## hexagonal TaRuCo (P6₃/mmc, No. 194), -3% uniaxial deformation along [0001]
r2SCAN results
remark: without LO-TO splitting
highest Γ-point phonon frequency: 301 cm^-1

## trigonal PbSi₂CGe₂ (P3m1, No. 156), +2% isotropic strain within the (11-20) plane
PBEsol results
volume: 20.9 Å³ per atom

## orthorhombic Mg₂OS (Pmmn, No. 59), under 4 GPa pressure
PBEsol+D3 results
theoretical bandgap: 3.19 eV

## cubic TiOsCoGa (F-43m, No. 216)
PBEsol results
theoretical bandgap: 0.00 eV

## orthorhombic Sc₃Zr₂TiCo₆ (Cmmm, No. 65), -1.2% isotropic strain within the (001) plane
PET-OMat-S (machine-learned potential) results
lowest optical phonon frequency at Γ (imaginary shown as negative): 105.2 cm^-1

## TiZrCu2 (P4mm)
LDA results
mean density of states in a window of roughly ±0.2 eV centred on EF: 0.619 states/eV per atom
Fermi-surface average of vF: 4.204 10⁵ m/s

## trigonal BaGaAs (P3m1, No. 156)
LDA results
E_form: -0.76 eV per atom

## tetragonal Ba₂SeTe (P4/mmm, No. 123)
HSE06 results
volume: 40.3 Å³ per atom

## tetragonal LuScIn (P4/nmm, No. 129), constrained to the LaScIn lattice
HSE06 results
theoretical bandgap: 0.00 eV

## hexagonal SrMgNI (P-6m2, No. 187)
PBEsol results
static relative permittivity: 15.5

## tetragonal BaTi₂As₂O (P4/mmm, No. 123)
AM05 results
mean density of states in a window of roughly ±0.4 eV centred on EF: 0.596 states/eV per atom

## hexagonal La₂Pd₂GaAs (P-6m2, No. 187)
PBEsol results
volume: 22.1 Å³ per atom

## rhombohedral Ga₇Sb₅As₂ (R3m, No. 160)
HSE06 results
theoretical bandgap: 0.18 eV

## trigonal HfMoS₃Te (P3m1, No. 156), +1.6% isotropic strain within the (0001) plane
r2SCAN+rVV10 results
theoretical bandgap: 0.00 eV

## trigonal ZrHf₂SSe₅ (P3m1, No. 156)
rVV10 results
remark: without LO-TO splitting
highest Γ-point phonon frequency: 300 cm^-1

## monoclinic HfTiSe₄ (P2/m, No. 10)
r2SCAN+D3(BJ)+SOC results
theoretical bandgap: 0.00 eV

## tetragonal Sc₃HgGa₂ (P4/mmm, No. 123)
GAM results
mean density of states in a window of roughly ±0.2 eV centred on EF: 0.665 states/eV per atom

## 3C-BaCrO₃
MACE-MPA-0 (machine-learned potential) results
remark: not the ground state
volume: 12.9 Å³ per atom

## rhombohedral CaFe₂HfO₆ (R3, No. 146)
HSE06 results
remark: not the ground state
net spin moment: 1.00 μB/atom

## rhombohedral Hf₂V₃Rh (R-3m, No. 166)
PBEsol results
volume: 15.7 Å³ per atom

## orthorhombic La₂Fe₃MoC₄ (C222, No. 21)
LDA results
mean density of states in a window of roughly ±0.4 eV centred on EF: 0.782 states/eV per atom

## TiRe (Pm-3m)
r2SCAN results
mean density of states in a window of roughly ±0.2 eV centred on EF: 0.762 states/eV per atom
Fermi-surface average of vF: 6.122 10⁵ m/s
polarization-averaged intraband plasma energy: 7.770 eV
ρ0λ averaged over transport directions: 6.271 10⁻¹⁶ Ω m²

## cubic Nb₃Rh (Pm-3n, No. 223)
PET-MAD-S 1.6 (machine-learned potential) results
volume: 17.0 Å³ per atom
lab value: volume 16.73 Å³/atom (diffraction)

## tetragonal GeSi₂ (I4₁/amd, No. 141), under 1 GPa pressure
r2SCAN results
remark: without LO-TO splitting
highest Γ-point phonon frequency: 496 cm^-1